Simulation summary

MACE-MPA-0+D3(BJ) (machine-learned potential) gives CaRhO6Br in P312 an atomic volume of 12.9 Å3/atom. hybrid DFT (HSE06) predicts that Pd15Nb2HfSi3 in Cmmm (+1.6% uniaxial deformation along [010]) has a calculated band-gap energy of 0.00 eV. DFT (PBEsol) predicts that D019 Co3W ((10-10) biaxial strain, ε = -0.8%) has an electronic DOS in a window of about ±0.2 eV centered on the Fermi energy of 0.782 states/eV per atom, a spin polarisation near the Fermi level of -1.37 %, a largest local spin magnetic moment μ_spin of 0.288 Bohr magnetons, a strain energy Es of 2.867 meV/atom and a direction-averaged in-plane stress σip (positive for tension) of -4.898 GPa. MS1 gives UYO4 in I41/amd (remark: doubtful) a calculated band-gap energy of 0.00 eV. PBEsol+D3 gives MgCdSe2 in P3m1 a ΔHf of -0.86 eV per atom. optB86b-vdW gives NiCaO in P42/mmc an atomic volume of 14.4 Å3/atom. DFT (r2SCAN) predicts that Zr3GeP in Cmcm has an electronic DOS in a window of about ±0.4 eV centered on the Fermi energy of 0.568 states/eV per atom. MACE-MPA-0 (machine-learned potential) predicts that Co3SrB in Imma has a softest optical mode frequency at q = 0 (negative if unstable) of 45.67 cm⁻¹. r²SCAN+rVV10 gives Ru2CeMgP2 in P-3m1 an atomic volume of 16.2 Å3/atom. DFT (PBEsol) gives Sn2Cu2Rb3Cs in Pm an electronic DOS in a window of about ±0.2 eV centered on the Fermi energy of 0.704 states/eV per atom. PET-OMat-S (machine-learned potential) predicts that Cu5Ag2Al in C2/m has a softest optical mode frequency at q = 0 (negative if unstable) of 69.77 cm⁻¹. hybrid DFT (HSE06) predicts that CaC4O4 in I41/amd (+1.6% uniaxial strain along [100]) has a calculated band-gap energy of 5.53 eV. PET-OMAD-S (machine-learned potential) predicts that NbHfCGe in P-3m1 has an atomic volume of 14.8 Å3/atom. DFT (r2SCAN) predicts that C10H10FeN4O10 in P-1 (at 3 GPa) has an electron effective mass of 2.66 m_e. DFT (PBEsol) predicts that GaNiZr in P63/mmc has a bulk modulus B0 of 141 GPa. PET-OMat-S (machine-learned potential) gives PtSrH4 in Immm a bulk modulus B0 of 38 GPa. DFT (PBEsol) predicts that AuCeOS in Cmme (strained +5.4% in shear between [010] and [001]) has a mean distance to the closest neighbouring atom of 2.372 Å, a minimum distance from Au to its nearest neighbors of 2.421 Å and a longest Au bond length in the first coordination shell of 2.421 Å. DFT (PBEsol) predicts that InAuMg2S4 in Pmm2 (remark: doubtful) has a relative energy E_rel (reference: I-42m ordering) of 43.14 meV/atom. rVV10 predicts that C8H9NOS in P-1 (pressurized to 1.5 GPa) has an atomic volume of 8.9 Å3/atom. Measurements on C8H9NOS (P-1) at ambient pressure find a volume of 10.35 Å³/atom (223 K, diffraction). PBEsol+DMFT predicts that Fe2Sc4O in I4/mmm has a max. long-lived d moment (PM state) of 1.328 Bohr magnetons, a largest instantaneous d-electron local moment of 2.121 Bohr magnetons and a ratio of the quasiparticle effective mass to the band mass of 2.378. hybrid DFT (HSE06) gives Hg2CdMgS4 in P3m1 (cell parameters taken from MgCdHg2Se4) a mean distance to the closest neighbouring atom of 2.631 Å and a S-site bond length averaged over the 4 nearest neighbours of 2.650 Å. DFT (r2SCAN) predicts that Sr2AuZn in P21/m (-0.75% biaxial strain in the (001) plane) has a longest Zn bond length in the first coordination shell of 2.664 Å and a strain component in the direction normal to (001) of 0.892 %. r²SCAN+D3(BJ) gives CIAs in Pmmn a calculated band-gap energy of 2.31 eV. rev-vdW-DF2 predicts that Ti5SSe5Te4 in P3m1 has an electronic DOS in a window of about ±0.4 eV centered on the Fermi energy of 0.512 states/eV per atom. DFT (r2SCAN) gives UNa2O4 in Cmmm a unit-cell edge length a of 6.681 Å, a b-axis lattice constant of 9.694 Å, a c of 3.491 Å, a crystallographic density Dx of 5.111 g/cc and a mean distance to the closest neighbouring atom of 2.151 Å. When it is measured, the density is 5.71 g/cm³ (orthorhombic). HSE12s gives Ir2Ni in P-3m1 (-1.5% biaxial strain in the (11-20) plane) an atomic volume of 12.6 Å3/atom. PET-OMAD-S (machine-learned potential) gives Pb2Hg2MgSe5 in I-4m2 an atomic volume of 31.8 Å3/atom. HSE03 predicts that Sn2In4AgLiSr2 in Amm2 has a calculated band-gap energy of 0.00 eV. rVV10 gives C9H3F2NO2S in C2/c a polycrystalline shear modulus in the Voigt-Reuss-Hill approximation of 4.33 GPa, an E_Hill of 11.70 GPa and a ν_VRH of 0.351. PBEsol+SOC predicts that AlCuZr in Imma (remark: doubtful: a missing or small moment may come from starting with too little spin, or none) has a largest local spin magnetic moment μ_spin of 0.000 Bohr magnetons. hybrid DFT (HSE06) predicts that Ag3Co6Ru in P3m1 (+3.6% uniaxial deformation along [1-100]) has a calculated band-gap energy of 0.00 eV. DFT (r2SCAN) gives AlIrU in P-62m an electronic DOS in a window of about ±0.2 eV centered on the Fermi energy of 0.809 states/eV per atom, a spin polarisation near the Fermi level of 30.67 % and a largest local spin magnetic moment μ_spin of 1.986 Bohr magnetons. Experimentally, it has an ordered moment of 0.93 μB (for U, neutron diffraction).